Simulation summary

formula & symmetry & system & theory & remark & result & experiment \\
\hline
CdS & R3m & - & PBEsol & - & calculated smallest direct gap 1.069 eV & CdS (wurtzite, P63mc): band gap 2.45 eV (direct) \\
carbon diselenide & #15 & - & DD-r2SCANH & - & calculated smallest direct gap 3.501 eV & - \\
InHCl2 & #11 & - & DD-RSH-CAM & - & calculated smallest direct gap 4.040 eV & - \\
Ge7Si & #115 & -1% uniaxial strain along [100] & HSE03 & - & calculated smallest direct gap 0.956 eV & - \\
Rb3NbO4 & I-42m & +4.5% biaxial strain in the (100) plane & DD-r2SCANH & - & calculated smallest direct gap 6.665 eV & - \\
AlIn5As4Sb2 & #25 & - & HSE06 & - & calculated smallest direct gap 0.453 eV & - \\
MgCdSe2 & Amm2 & +1% biaxial strain in the (100) plane & PBEsol & - & calculated smallest direct gap 1.385 eV & - \\
Cs2H2Te & #15 & - & sX-LDA & - & calculated smallest direct gap 3.121 eV & - \\
In5Ga3Te4Se4 & P3m1 & -1.5% biaxial strain in the (0001) plane & HSE06+D3 & - & calculated smallest direct gap 0.897 eV; strain energy per atom 4.188 meV/atom; avg. in-plane stress (+ = tension) -1.359 GPa & - \\
C8H16N2O8S2 & #2 & - & LDA & - & calculated smallest direct gap 3.065 eV & - \\
zinc orthovanadate & #12 & - & mBJ & - & calculated smallest direct gap 3.778 eV & Zn3V2O8 (Cmce): band gap 2.96 eV (powder, UV-vis absorption edge with integrating sphere) \\
boron iodide & #176 & - & optB86b-vdW & - & calculated smallest direct gap 2.943 eV & - \\
lanthanum tungsten nitride & #12 & - & HSE06 & - & calculated smallest direct gap 1.019 eV & LaWN3 (R3c): smallest direct gap 2.2 eV (powder) \\
Pb3Zn3SeTe5 & P3m1 & - & PBEsol & doubtful: the gap is so narrow that the bands may be crossed or inverted & calculated smallest direct gap 0.503 eV & - \\
Cd4PbS3Se2 & #12 & - & PBEsol & - & calculated smallest direct gap 0.989 eV & - \\
Ge3Si3N8 & #146 & - & HSE06 & - & calculated smallest direct gap 4.905 eV & - \\
Hg3Cd2Se5 & #160 & - & HSE06 & - & calculated smallest direct gap 0.347 eV & - \\
Al2Cd2SiGeO8F2 & #5 & - & TPSS & - & calculated smallest direct gap 2.833 eV & - \\
ZnO2 & Pa-3 & - & PBEsol & - & calculated smallest direct gap 2.285 eV & - \\
chalcopyrite ZnGeAs2 & I-42d & +2% biaxial strain in the (100) plane & HSE06 & - & calculated smallest direct gap 0.787 eV; strain energy per atom 6.034 meV/atom; avg. in-plane stress (+ = tension) 2.140 GPa & unstrained ZnGeAs2 (I-42d): band gap 1.15 eV \\
Ge2H4O2SSe & #7 & - & optB88-vdW & - & calculated smallest direct gap 2.650 eV & - \\
CdMg2S2Te & #36 & +1.5% biaxial strain in the (001) plane & LDA & - & calculated smallest direct gap 2.034 eV & - \\
C3H9Br2IS & #15 & - & r2SCAN+SOC & - & calculated smallest direct gap 2.363 eV & - \\
Al3GaSc3N7 & #160 & +2% uniaxial strain along [1-100] & WC & - & calculated smallest direct gap 1.773 eV & - \\